According to HSE06, IrRuSe6Sr (P312, trigonal) (remark: without LO-TO splitting) has a highest Γ-point phonon frequency of 234 cm^-1.
At the r2SCAN level, Al2PtRh (Cmmm, orthorhombic) (at the lattice parameters of RhNiAl2) (remark: without LO-TO splitting) shows a highest Γ-point phonon frequency of 376 cm^-1.
At the r2SCAN level, MgO8S2Sr (R-3, rhombohedral) (under biaxial strain of +3% in the (0001) plane, other dimensions fixed) (remark: without LO-TO splitting) shows a highest Γ-point phonon frequency of 1164 cm^-1.
At the r2SCAN level, Hg2Mg2Se3Te (P3m1, trigonal) (under biaxial strain of +2% in the (0001) plane, other dimensions fixed) (remark: without LO-TO splitting) shows a highest Γ-point phonon frequency of 293 cm^-1.
At the PBEsol level, MoNbP3Ta (R3, rhombohedral) (remark: without LO-TO splitting) shows a highest Γ-point phonon frequency of 396 cm^-1.
According to LDA, Ag2GeHgTe4 (I-42m, tetragonal) (remark: without LO-TO splitting) has a highest Γ-point phonon frequency of 216 cm^-1.
According to LDA, SeZr2 (P63/mmc, hexagonal) (remark: without LO-TO splitting) has a highest Γ-point phonon frequency of 254 cm^-1.
According to r2SCAN, YCd2SbO6 (R3) (remark: without LO-TO splitting) has a highest Γ-point phonon frequency of 711 cm^-1.
According to PBEsol, In2Ga3As2Sb3 (R3m) (remark: without LO-TO splitting) has a highest Γ-point phonon frequency of 245 cm^-1.
According to r2SCAN, SiTa5 (R-3m, rhombohedral) (remark: doubtful: the cells may differ in a second way, such as a distortion that only some of them made, so their differences needn't come from the stated change; without LO-TO splitting) has a highest Γ-point phonon frequency of 488 cm^-1.
According to r2SCAN, In2N4ScY (P4mm, tetragonal) (remark: without LO-TO splitting) has a highest Γ-point phonon frequency of 623 cm^-1.
At the N12 level, In3BN3P (P3m1) (remark: without LO-TO splitting) shows a highest Γ-point phonon frequency of 944 cm^-1.
According to PET-OMat-S (machine-learned potential), Sr2Ag2NiO2Se2 (I4/mmm) (remark: without LO-TO splitting) has a highest Γ-point phonon frequency of 435 cm^-1.
At the r2SCAN level, GeO4Zr (Cmmm, orthorhombic) (under biaxial strain of +3% in the (001) plane, other dimensions fixed) (remark: without LO-TO splitting) shows a highest Γ-point phonon frequency of 733 cm^-1. When unstrained GeO4Zr (I41/a) is measured, the highest zone-centre phonon is 802 cm⁻¹ (powder, Raman spectroscopy).
At the r2SCAN level, Ag4RhCu (I422) (remark: without LO-TO splitting) shows a highest Γ-point phonon frequency of 283 cm^-1.
According to HSE06, CdScZr4 (Cmmm, orthorhombic) (remark: doubtful: it relaxed to a cell whose proportions differ from the given one's by over 8%; without LO-TO splitting) has a highest Γ-point phonon frequency of 212 cm^-1.